DFT results

Q: What does PBEsol give for TaTi3Si3Ge [Pmm2]?
A: The longest distance from Si to its first shell of neighbours is 2.957 Å.

Q: What does MACE-MPA-0 (machine-learned potential) give for monoclinic Ag2ZnO2 [P21/c, No. 14]?
A: The volume is 15 Å³ per atom.

Task: estimate the r2SCAN result for NaAuTe [P63/mmc] (+1% uniaxial strain along [0001]).
Answer: volume 27 Å³ per atom
Experiment gives unstrained NaAuTe (P63/mmc) a volume of 25.54 Å³/atom (diffraction).

Q: What does PET-OMat-S+D3(BJ) (machine-learned potential) give for WMoS2Te2 [P-6m2] (+1.5% biaxial strain in the (0001) plane)?
A: The volume is 21 Å³ per atom.